Relaxed structures from a DFT study of Gd on Sb's site in Sb2Se3 (Pnma)

They can include metastable forms and reference structures, such as a clean host or a free molecule. Learned potentials proposed many of the starting structures, and made any amorphous part.

A periodic cell (1 Gd, 23 Sb and 36 Se atoms, charge -1, net moment 1 μB), relaxed in DD-RSH-CAM:
60
Lattice="0 0 -11.609 0 -11.9659 0 -12.0115 0 0" pbc="T T T"
Sb -4.259 -8.93 -11.226
Sb -4.236 -4.955 -11.162
Sb -4.274 -0.986 -11.232
Se -10.466 -5.007 -11.079
Se -10.578 -8.943 -10.966
Se -10.571 -1.084 -10.986
Se -6.611 -8.994 -10.12
Se -6.63 -4.981 -10.086
Se -6.619 -0.983 -10.115
Sb -11.7 -6.956 -9.695
Sb -11.692 -3.068 -9.726
Gd -0.076 -10.987 -9.546
Se -3.421 -10.955 -9.414
Se -3.475 -6.969 -9.391
Se -3.459 -2.972 -9.396
Se -9.522 -10.994 -8.143
Se -9.549 -6.951 -8.081
Se -9.567 -3.065 -8.088
Sb -5.622 -6.954 -7.81
Sb -5.602 -2.946 -7.816
Sb -5.559 -10.928 -7.715
Se -0.628 -9.01 -7.413
Se -0.65 -0.962 -7.378
Se -0.698 -4.986 -7.177
Sb -10.244 -9.073 -6.399
Se -4.437 -8.92 -6.413
Se -4.478 -4.951 -6.447
Sb -10.264 -0.962 -6.385
Se -4.43 -0.973 -6.414
Sb -10.305 -5.019 -6.239
Sb -1.734 -6.93 -5.278
Sb -1.737 -3.006 -5.295
Se -7.479 -10.998 -5.186
Sb -1.72 -10.945 -5.241
Se -7.533 -7.025 -5.173
Se -7.54 -3.015 -5.181
Se -11.314 -10.974 -4.35
Se -11.369 -7.032 -4.3
Se -11.379 -2.955 -4.301
Sb -6.376 -9.003 -3.784
Sb -6.395 -5.018 -3.842
Sb -6.383 -1.042 -3.792
Se -2.508 -4.969 -3.551
Se -2.463 -8.997 -3.483
Se -2.456 -0.925 -3.489
Se -8.525 -8.993 -2.211
Se -8.507 -4.999 -2.214
Se -8.526 -1.003 -2.22
Sb -0.288 -4.955 -1.974
Sb -0.265 -8.964 -1.893
Sb -0.233 -0.959 -1.94
Se -5.39 -10.967 -1.484
Se -5.374 -6.975 -1.483
Se -5.378 -2.99 -1.476
Se -1.541 -2.998 -0.685
Se -1.501 -10.969 -0.552
Se -1.536 -6.916 -0.647
Sb -7.777 -10.994 -0.403
Sb -7.744 -7.012 -0.405
Sb -7.751 -3.011 -0.405

A periodic cell (1 Gd, 23 Sb and 36 Se atoms, charge -2), relaxed in DD-RSH-CAM:
60
Lattice="0 0 -11.609 0 -11.9659 0 -12.0115 0 0" pbc="T T T"
Sb -4.289 -8.926 -11.224
Sb -4.102 -4.954 -11.229
Sb -4.308 -1 -11.231
Se -10.47 -5.005 -11.097
Se -10.54 -1.034 -10.961
Se -10.547 -9.016 -10.909
Se -6.583 -4.976 -10.169
Se -6.636 -8.973 -10.133
Se -6.65 -0.987 -10.141
Sb -11.755 -6.914 -9.703
Sb -11.738 -3.076 -9.734
Se -3.505 -10.958 -9.38
Gd -0.109 -11.009 -9.445
Se -3.515 -6.959 -9.39
Se -3.496 -2.97 -9.393
Se -9.524 -10.995 -8.174
Se -9.55 -6.934 -8.165
Se -9.555 -3.051 -8.179
Sb -5.691 -6.924 -7.878
Sb -5.674 -2.969 -7.869
Sb -5.669 -10.924 -7.756
Se -0.661 -8.959 -7.494
Se -0.677 -1.039 -7.466
Se -0.728 -4.976 -7.245
Se -4.533 -8.904 -6.457
Se -4.536 -4.944 -6.482
Se -4.524 -0.974 -6.454
Sb -10.291 -9.023 -6.447
Sb -10.299 -0.99 -6.443
Sb -10.373 -5.01 -6.253
Se -7.521 -11.001 -5.203
Sb -1.845 -10.943 -5.213
Se -7.582 -7.019 -5.185
Sb -1.744 -6.991 -5.22
Se -7.584 -3.019 -5.189
Sb -1.738 -2.962 -5.186
Se -11.33 -10.968 -4.6
Se -11.321 -7.036 -4.427
Se -11.331 -2.964 -4.37
Sb -6.348 -8.994 -3.873
Sb -6.399 -5.017 -3.889
Sb -6.343 -1.038 -3.892
Se -2.397 -9.039 -3.483
Se -2.52 -4.995 -3.532
Se -2.397 -0.881 -3.457
Se -8.513 -8.971 -2.27
Se -8.51 -0.998 -2.275
Se -8.503 -4.988 -2.244
Sb -0.381 -4.974 -1.766
Sb -11.892 -0.58 -1.699
Sb -11.889 -9.45 -1.589
Se -5.415 -10.957 -1.502
Se -5.352 -6.976 -1.517
Se -5.357 -2.975 -1.51
Se -1.577 -3.009 -0.602
Sb -7.821 -10.979 -0.52
Se -1.577 -6.895 -0.532
Se -1.635 -11.018 -0.36
Sb -7.71 -6.954 -0.431
Sb -7.717 -3.024 -0.426

A periodic cell (24 Sb and 36 Se atoms), relaxed in HSE06:
60
Lattice="0 0 -11.609 0 -11.9659 0 -12.0115 0 0" pbc="T T T"
Sb -4.286 -8.95 -11.174
Sb -4.28 -4.963 -11.176
Sb -4.286 -0.976 -11.176
Se -10.501 -9.007 -10.946
Se -10.508 -5.02 -10.946
Se -10.498 -1.036 -10.946
Se -6.625 -8.963 -10.1
Se -6.634 -4.983 -10.124
Se -6.624 -1.001 -10.103
Sb -11.63 -11.002 -9.573
Sb -11.638 -7.015 -9.574
Sb -11.637 -3.019 -9.575
Se -3.479 -10.957 -9.392
Se -3.478 -6.958 -9.387
Se -3.479 -2.99 -9.388
Se -9.504 -10.987 -8.026
Se -9.518 -6.995 -8.01
Se -9.518 -3.009 -8.012
Sb -5.594 -10.938 -7.813
Sb -5.585 -6.948 -7.79
Sb -5.584 -2.96 -7.79
Se -0.619 -8.975 -7.279
Se -0.618 -4.985 -7.264
Se -0.617 -1.001 -7.276
Se -4.47 -8.943 -6.433
Se -4.46 -4.952 -6.417
Se -4.47 -0.964 -6.432
Sb -10.277 -9.003 -6.234
Sb -10.29 -5.013 -6.203
Sb -10.272 -1.024 -6.238
Sb -1.711 -10.95 -5.351
Sb -1.72 -6.954 -5.34
Sb -1.714 -2.977 -5.344
Se -7.541 -10.998 -5.163
Se -7.547 -7.009 -5.151
Se -7.545 -3.02 -5.15
Se -11.361 -10.972 -4.313
Se -11.359 -6.99 -4.325
Se -11.358 -2.99 -4.321
Sb -6.415 -9.002 -3.805
Sb -6.412 -5.014 -3.797
Sb -6.412 -1.023 -3.807
Se -2.475 -8.962 -3.568
Se -2.465 -4.973 -3.555
Se -2.478 -0.982 -3.566
Se -8.528 -8.987 -2.208
Se -8.532 -4.991 -2.205
Se -8.527 -0.995 -2.208
Sb -0.369 -8.949 -1.966
Sb -0.37 -0.958 -1.969
Sb -0.344 -4.951 -1.947
Se -5.385 -10.966 -1.467
Se -5.389 -6.981 -1.475
Se -5.39 -2.986 -1.473
Se -1.545 -10.933 -0.633
Se -1.537 -6.938 -0.643
Se -1.536 -2.962 -0.643
Sb -7.749 -10.981 -0.437
Sb -7.738 -6.987 -0.413
Sb -7.74 -3.005 -0.412

A periodic cell (1 Gd, 23 Sb and 36 Se atoms, charge -2), relaxed in HSE06:
60
Lattice="0 0 -11.609 0 -11.9659 0 -12.0115 0 0" pbc="T T T"
Sb -4.273 -8.886 -11.273
Sb -4.05 -4.956 -11.268
Sb -4.289 -1.029 -11.27
Se -10.492 -4.996 -11.036
Se -10.469 -0.997 -10.877
Se -10.471 -9.046 -10.835
Se -6.603 -8.977 -10.169
Se -6.574 -4.98 -10.227
Se -6.617 -0.986 -10.168
Sb -11.732 -6.917 -9.599
Sb -11.726 -3.072 -9.636
Se -3.471 -10.961 -9.427
Gd -0.125 -10.998 -9.437
Se -3.528 -6.951 -9.411
Se -3.516 -2.982 -9.413
Se -9.532 -2.988 -8.157
Se -9.554 -10.997 -8.135
Se -9.535 -6.988 -8.139
Sb -5.698 -6.928 -7.894
Sb -5.685 -2.966 -7.887
Sb -5.633 -10.929 -7.842
Se -0.683 -8.96 -7.488
Se -0.695 -1.024 -7.459
Se -0.682 -4.992 -7.411
Se -4.556 -8.903 -6.496
Se -4.559 -4.95 -6.507
Se -4.545 -0.988 -6.497
Sb -10.331 -9.053 -6.424
Sb -10.327 -1.004 -6.434
Sb -10.439 -5.026 -6.208
Se -7.515 -11.002 -5.236
Sb -1.903 -10.939 -5.197
Se -7.604 -7.014 -5.193
Sb -1.832 -7.002 -5.179
Se -7.598 -3.021 -5.188
Sb -1.827 -2.928 -5.161
Se -11.417 -10.956 -4.557
Se -11.388 -6.995 -4.461
Se -11.397 -3.002 -4.422
Sb -6.368 -9.002 -3.908
Sb -6.431 -5.018 -3.894
Sb -6.35 -1.031 -3.913
Se -2.462 -8.992 -3.499
Se -2.558 -4.978 -3.512
Se -2.473 -0.927 -3.495
Se -8.506 -8.976 -2.273
Se -8.499 -0.996 -2.283
Se -8.502 -4.99 -2.221
Sb -0.417 -4.969 -1.702
Sb -11.653 -0.515 -1.58
Se -5.393 -10.959 -1.54
Sb -11.664 -9.513 -1.518
Se -5.353 -6.981 -1.518
Se -5.356 -2.977 -1.523
Sb -7.788 -10.976 -0.553
Se -1.595 -3.005 -0.569
Se -1.603 -6.902 -0.53
Se -1.55 -11.014 -0.41
Sb -7.688 -6.934 -0.396
Sb -7.693 -3.04 -0.408

A periodic cell (1 Gd, 23 Sb and 36 Se atoms, charge -2), relaxed in DD-RSH-CAM:
60
Lattice="0 0 -11.609 0 -11.9659 0 -12.0115 0 0" pbc="T T T"
Sb -4.27 -8.892 -11.272
Sb -4.052 -4.957 -11.258
Sb -4.285 -1.029 -11.271
Se -10.486 -4.998 -11.057
Se -10.468 -1.003 -10.891
Se -10.468 -9.037 -10.845
Se -6.604 -8.976 -10.152
Se -6.579 -4.981 -10.213
Se -6.619 -0.987 -10.154
Sb -11.737 -3.074 -9.659
Sb -11.745 -6.914 -9.623
Gd -0.14 -10.998 -9.452
Se -3.472 -10.962 -9.416
Se -3.527 -6.957 -9.4
Se -3.509 -2.978 -9.4
Se -9.542 -6.975 -8.15
Se -9.543 -2.999 -8.165
Se -9.563 -10.996 -8.142
Sb -5.707 -6.924 -7.878
Sb -5.691 -2.969 -7.872
Sb -5.644 -10.93 -7.819
Se -0.673 -8.955 -7.495
Se -0.683 -1.033 -7.465
Se -0.692 -4.984 -7.402
Se -4.544 -8.899 -6.489
Se -4.546 -4.949 -6.491
Se -4.53 -0.991 -6.489
Sb -10.315 -9.041 -6.416
Sb -10.311 -1.006 -6.422
Sb -10.433 -5.028 -6.206
Se -7.532 -11.004 -5.232
Sb -1.909 -10.942 -5.192
Se -7.61 -7.017 -5.199
Sb -1.825 -6.992 -5.19
Se -7.604 -3.02 -5.193
Sb -1.819 -2.939 -5.169
Se -11.408 -10.953 -4.567
Se -11.38 -7.004 -4.447
Se -11.387 -2.995 -4.408
Sb -6.357 -9.003 -3.916
Sb -6.424 -5.018 -3.903
Sb -6.34 -1.031 -3.918
Se -2.457 -8.988 -3.493
Se -2.563 -4.98 -3.503
Se -2.471 -0.929 -3.484
Se -8.512 -8.977 -2.283
Se -8.502 -0.993 -2.29
Se -8.502 -4.99 -2.227
Sb -0.401 -4.968 -1.709
Sb -11.668 -0.536 -1.592
Se -5.395 -10.962 -1.545
Sb -11.666 -9.504 -1.528
Se -5.354 -6.979 -1.523
Se -5.356 -2.977 -1.528
Se -1.592 -3.001 -0.573
Sb -7.793 -10.974 -0.545
Se -1.601 -6.899 -0.53
Se -1.566 -11.013 -0.421
Sb -7.697 -6.941 -0.394
Sb -7.702 -3.036 -0.404
